First-principles data

Compound & Space group & Method & Length of lattice vector a [angstrom] & Cell length b [angstrom] & Cell length c [angstrom] & Calculated density [g/cm^3] & Average nearest-neighbor distance [angstrom] & Conventional unit-cell parameter β [degrees] & measured \\
\hline
monoclinic Al$_{2}$Ge$_{2}$O$_{7}$ & #15 & r2SCAN & 7.161 & 7.741 & 9.724 & 4.093 & 1.741 & 110.4 & a = 7.132, b = 7.741, c = 9.702 Å (diffraction structure refinement, on the paper's own axes) \\